Benchmark for Fe4N (Pm-3m)

### Bulk modulus
| source | value | notes |
|---|---|---|
| PET-OMat-S (machine-learned potential) | 125.6 GPa | calculated |
| DFT (PBEsol) | 157.7 GPa | calculated |
| DFT (LDA) | 275.6 GPa | calculated |
| SevenNet-l3i5 (machine-learned potential) | 549.2 GPa | calculated |
| expt. | 144.4 GPa | cubic, powder, 300 K, synchrotron XRD in diamond anvil cell |
| expt. | 155 GPa | high-pressure X-ray diffraction at room temperature |

### Formation energy
| source | value | notes |
|---|---|---|
| DFT (LDA) | -0.211 eV/atom | calculated |
| MACE-MPA-0 (machine-learned potential) | -0.063 eV/atom | calculated |
| vdW-DF-C09 | -0.195 eV/atom | calculated |
| SevenNet-l3i5 (machine-learned potential) | -0.059 eV/atom | calculated |
| PET-OMat-S (machine-learned potential) | -0.065 eV/atom | calculated |
| DFT (PBEsol) | -0.1 eV/atom | calculated |
| expt. | -10.7 kJ/mol, or -0.0222 eV/atom | formation enthalpy, 298 K |
| expt. | -10.9 kJ/mol, or -0.0226 eV per atom | formation enthalpy, at 298 K |
| expt. | -2.6 kcal/mol, or -0.0225 eV/atom | formation enthalpy, γ' face-centred cubic |
| expt. | -2.55 kcal/mol, or -0.0221 eV/atom | formation enthalpy, 298 K |

### Lattice constant a
| source | value | notes |
|---|---|---|
| DFT (LDA) | 3.645 Å | calculated |
| DFT (PBEsol) | 3.7 Å | calculated |
| expt. | 3.789 Å | γ', X-ray diffraction |
| expt. | 3.795 Å | antiperovskite, bulk |
| expt. | 3.797 Å | γ', 293 K |